| Crystal | Space group | System | Method | Result | expt. |
|---|---|---|---|---|---|
| Mg2Si | Fm-3m | - | BEEF-vdW | elastic constant C33 114 GPa; elastic constant C44 48.1 GPa; elastic constant C66 48.1 GPa | C44 46.4 GPa (single crystal, 298 K, adiabatic) |
| rhombohedral cesium germanium bromide | R3m | - | rev-vdW-DF2 | lattice parameter a 7.842 Å; lattice constant c 9.815 Å | a = 7.899, c = 9.998 Å (powder X-ray diffraction) |
| Cu2Sb-type dimanganese antimonide | - | - | B3LYP | magnetization M 0.30 μ_B/atom | saturation moment per atom 0.624 μB |
| hcp thulium | - | - | MS2 | longitudinal wave velocity v_l 3.10 km s⁻¹; speed of sound (shear) 1.86 km s⁻¹; T_Debye 200 K | longitudinal speed of sound 3.02 km/s, transverse speed of sound 1.77 km/s, Debye temperature 200 K (compiled low-temperature limit) |
| β-tungsten oxide (W₁₀O₂₉) | - | - | SCAN | lattice parameter a 12.148 Å; unit cell dimension b 3.756 Å; lattice constant c 23.621 Å; β angle 94.95 ° | a = 12.08, b = 3.782, c = 23.62 Å (polycrystal, powder X-ray diffraction, on the paper's own axes) |
| silver molybdate | Fd3̄m | - | r²SCAN+rVV10 | maximum Gamma-point phonon wavenumber with the LO-TO correction 867 cm-1 | - |
| RbTbSe₂ | R3̄m | - | revTPSS | ΔE_f -1.82 eV/atom | - |
| lithium thioindate | Pna2₁ | on the r2SCAN structure | HISS | calculated band gap E_g 3.81 eV | band gap 3.57 eV (orthorhombic, direct) |